In the lab, SiSe2 (Ibam) shows a volume of 28.25 Å³/atom (diffraction). According to r2SCAN+D4, SiSe$_2$ [Fdd2] has a volume of 27.7 Å³ per atom.
At the r2SCAN level, InGa3Ge2S2 [Pc] shows a volume of 23.4 Å³ per atom.
According to r2SCAN, Ga$_2$C$_4$H$_{12}$Te$_2$IBr [P1] has a volume of 16.3 Å³ per atom.
At the r2SCAN+rVV10 level, Cu2Cd3Zn4GeS10 [Pmm2] shows a volume of 20.5 Å³ per atom.
According to r2SCAN+rVV10, CuPt$_7$Sn$_8$Te$_8$ [P1] has a volume of 23.1 Å³ per atom.
According to HSE06, Bi$_2$TeO$_6$ [P2$_1$2$_1$2$_1$] has a volume of 14.9 Å³ per atom.
According to r2SCAN, Hf$_2$SnC MAX phase has a volume of 17.3 Å³ per atom.
At the r2SCAN level, V$_3$Mn$_5$Si$_{16}$ [P222] shows a volume of 11.7 Å³ per atom.